First-principles data

formula	space group	system	functional	result	measured
Al2Cu	P-3m1	-	PBE	V/N 15 Å³ per atom	Al2Cu (I4/mcm): volume 14.96 Å³/atom (diffraction)
InGa3Al2N6	Cm	-0.75% biaxial strain in the (001) plane	HSE06@PBE	calculated minimum direct band gap 2.819 eV	-
vanadium(IV) selenide	-	2D sheet	r2SCAN	N(E) within ~0.2 eV of E_F 0.432 states/eV per atom; spin polarization near the Fermi level 82.17 %; maximum spin magnetic moment on a single atom 1.296 Bohr magnetons	-
Fe3SeTe2	P4mm	+1.5% uniaxial strain along [100]	PBE+D3(BJ)	N(E) within ~0.4 eV of E_F 0.730 states/eV per atom; spin polarization near the Fermi level 5.74 %; maximum spin magnetic moment on a single atom 2.061 Bohr magnetons; strain energy per atom 0.890 meV/atom; axial stress under uniaxial loading (tensile positive) 0.983 GPa	-